Computed values

Q: What does GGA-PBEsol give for C15 ZrCr2?
A: The formation energy is -0.04 eV per atom.

Task: estimate the r²SCAN+D3 result for OsSb2 [Pnnm].
Answer: lattice parameter a 5.946 angstrom, b 6.695 angstrom and lattice parameter c 3.220 angstrom
In the lab, it shows a = 5.941, b = 6.687, c = 3.211 Å (diffraction, on the paper's own axes).

Q: What does PBEsol with its own U and V give for RbY(TeO3)2 [Pnma] (on the r2SCAN structure)?
A: The calculated band gap is 3.12 eV.

Q: What does RPBE give for NaVSi2O6 pyroxene?
A: The isotropic shear modulus is 64.5 GPa, the isotropic Young's modulus is 161 GPa, the Poisson's ratio of a randomly oriented polycrystal is 0.247, the C11 is 191 GPa, the C12 is 77.8 GPa and the C13 is 44.9 GPa.